{"formula": "orthorhombic perovskite AlScO₃", "case": "gallium incorporated on the scandium sublattice, 1 in 8", "xc": "PET-OMat-S (machine-learned potential)", "substitution energy [eV]": 4.80}
{"formula": "Ti₈C₅", "sg": "#166", "case": "hafnium incorporated on the titanium sublattice (3-fold site), 1 in 16", "xc": "GGA-PBE", "substitution energy [eV]": 0.12}
{"formula": "h-GaTe", "case": "freestanding sheet, 1 layer", "xc": "r2SCAN+D3(BJ)", "calculated band gap [eV]": 1.84, "measured": "GaTe (P63/mmc): smallest direct gap = 1.45 eV (film, optical transmission)"}
{"formula": "cubic Mg₂Ge", "case": "zinc incorporated on the magnesium sublattice, 1 in 16", "xc": "LDA (VWN)", "calculated gap between filled and empty levels [eV]": 0.000}
{"formula": "3C-SiC", "sg": "#216", "case": "nitrogen incorporated on the carbon sublattice, 1 in 27", "xc": "HSE", "calculated widest gap near the Fermi level [eV]": 2.182, "calculated gap between filled and empty levels [eV]": 0.000, "measured": "undoped SiC (3C, F-43m): band gap = 2.39 eV (298 K)"}
{"formula": "ordered Mg₀.₇₅Zn₀.₂₅S", "sg": "#221", "case": "silver incorporated on the zinc sublattice, 1 in 4", "xc": "GGA-PBEsol", "lattice constant a [Å]": 5.151, "mean distance from the doped site to its 6 nearest neighbours [Å]": 2.666, "change in volume per atom [%]": 0.671}
{"formula": "MgCaSr₂C₄O₁₂", "sg": "#6", "xc": "GGA-PBEsol", "remark": "doubtful: it includes the strain energy of another functional's geometry", "formation energy [eV per atom]": -2.28}
{"formula": "ordered Ge₀.₅Si₀.₅O₂(0 0 1) slab", "sg": "#113", "case": "5.6 Å film", "xc": "r²SCAN", "remark": "doubtful: it includes the strain energy of another functional's geometry", "surface energy [J/m²]": 1.20}
{"formula": "In₄N₂PSb", "sg": "#1", "case": "neutral nitrogen vacancy defect (site 1 of 2), 32-atom cell", "xc": "r²SCAN", "mean outward shift of the defect site's first shell of neighbours [Å]": -0.166, "largest shift of a host atom [Å]": 1.620}
{"formula": "C49 TiSi₂", "xc": "SevenNet-0 (machine-learned potential)", "volume [Å³ per atom]": 14.4, "measured": "TiSi2 (Fddd): volume = 14.14 Å³/atom (diffraction)"}
{"formula": "TaWSe₄", "sg": "#187", "case": "neutral selenium-on-tantalum antisite, 24-atom cell, from the pure elements", "xc": "PET-OMat-S (machine-learned potential)", "remark": "doubtful: it includes the strain energy of another functional's geometry", "formation energy [eV]": 3.89}
{"formula": "PtPdTe₂(0 1 0) slab", "sg": "#11", "case": "4.0 Å film", "xc": "rev-vdW-DF2", "density of states within about 0.2 eV of the Fermi level [states/eV per atom]": 0.498}
{"formula": "Ga₇As₂P₂Sb₃", "sg": "#1", "xc": "GGA-PBE", "volume [Å³ per atom]": 25.2}
{"formula": "Sb2Se3", "sg": "Pnma", "case": "sheet, 2 layers", "xc": "PBE+D3(BJ)", "calculated band gap [eV]": 0.76, "measured": "bulk Sb2Se3 (Pnma): band gap = 1.2 eV (300 K)"}
{"formula": "Al₂GaN₃(0 1 0) slab", "sg": "#44", "case": "4.7 Å film", "xc": "GGA-PBEsol", "surface energy [J/m²]": 2.50}
{"formula": "bcc Ta", "case": "neutral hydrogen at an interstitial site, 32-atom cell, from the pure elements", "xc": "PET-OMat-S (machine-learned potential)", "formation energy [eV]": -0.29}
{"formula": "SrCu2Ga", "sg": "R-3m", "case": "(11-20) surface, 4.2 Å film", "xc": "GGA-PBEsol", "surface energy [J/m²]": 1.01}
{"formula": "CuNi₂Co", "sg": "#25", "xc": "WC", "density of states within about 0.2 eV of the Fermi level [states/eV per atom]": 1.117, "mean Fermi velocity [10⁵ m/s]": 2.534, "spin polarisation near the Fermi level [%]": -69.75, "largest spin moment on one atom [μB]": 1.660}
{"formula": "Zn₃Mg₃S₂Se₃Te", "sg": "#6", "xc": "GGA-PBEsol", "formation energy [eV per atom]": -0.90}
{"formula": "GeSnO4", "sg": "Cmmm", "case": "(010) surface, 6.6 Å film", "xc": "LDA", "remark": "doubtful: it includes the strain energy of another functional's geometry", "surface energy [J/m²]": 1.23}
{"formula": "Ta₈Si₇C", "sg": "#225", "xc": "PET-OMat-S (machine-learned potential)", "formation energy [eV per atom]": -0.08}
{"formula": "Na₃BN₂", "sg": "#14", "case": "germanium incorporated on the boron sublattice, 1 in 4", "xc": "GGA-PBE", "net spin moment of the cell [μB]": 0.944, "largest spin moment on one atom [μB]": 0.188}
{"formula": "GeSi₂N₄", "sg": "#11", "xc": "PET-MAD-S 1.6 (machine-learned potential)", "formation energy [eV per atom]": -0.93}
{"formula": "rutile IrO₂", "xc": "GGA-PBE", "density of states within about 0.2 eV of the Fermi level [states/eV per atom]": 0.472}
{"formula": "ZnSnSe₂", "sg": "#160", "case": "freestanding sheet, 1 layer", "xc": "LDA", "remark": "doubtful", "ionization potential [eV]": 5.59}
{"formula": "PtPd₅Ge₃(0 1 0) slab", "sg": "#38", "case": "5.8 Å film", "xc": "GGA-PBEsol", "surface energy [J/m²]": 1.57}
{"formula": "HfZrMo2C4", "sg": "C2/m", "xc": "GGA-PBEsol", "formation energy [eV per atom]": -0.52}
{"formula": "SnCu₂Ag", "sg": "#31", "xc": "GGA-PBEsol", "formation energy [eV per atom]": 0.02}
{"formula": "GeSe", "case": "aluminum incorporated on the germanium sublattice in a sheet, 25% Al", "xc": "HSE", "remark": "doubtful: the step to a band edge, which was taken from another method's bands, may not hold here", "work function [eV]": 3.76}
{"formula": "TaP", "sg": "#109", "xc": "r2SCAN+D3(BJ)", "bulk modulus [GPa]": 222, "measured": "bulk modulus = 225 GPa (synchrotron XRD in a diamond anvil cell)"}
{"formula": "TaW2MoSe8", "sg": "Pmm2", "xc": "GGA-PBE", "density of states within about 0.4 eV of the Fermi level [states/eV per atom]": 0.253}
{"formula": "defect chalcopyrite Ga₂HgS₄", "sg": "#82", "case": "silicon incorporated on the gallium sublattice (site 1 of 2), under +1% of biaxial strain in the (001) plane, 10% Si", "xc": "GGA-PBEsol", "lattice constant a [Å]": 5.566, "lattice constant c [Å]": 10.11, "mean distance from the doped site to its 4 nearest neighbours [Å]": 2.150, "change in volume per atom [%]": -0.048}